Au2Cu2SnSb (space group I4mm) / PET-OMat-S (machine-learned potential) / G_Hill: 25.89 GPa / Hill-averaged Young's modulus: 70.77 GPa / elastic constant C11: 115.4 GPa / elastic constant C12: 66.06 GPa / elastic constant C13: 77.20 GPa / elastic constant C33: 132.3 GPa
aluminum tantalate (space group C2/m), biaxial ε_∥ = -2.4%, (001) plane / GGA-PBE / calculated band gap: 4.27 eV
palladium thiophosphate (space group P-3m1), under biaxial strain of -1.5% in the (0001) plane, other dimensions fixed / PBE+D3(BJ) / m_h* (harmonic average over directions): 1.124 m_0 / strain energy per atom: 1.541 meV/atom / ⟨σ_∥⟩ (tension positive): -0.662 GPa
cadmium silicon arsenide (space group R3m), biaxial ε_∥ = -2.4%, (0001) plane / GGA-PBE / calculated band gap: 0.00 eV [lab value: unstrained CdSiAs2 (I-42d): band gap = 1.55 eV]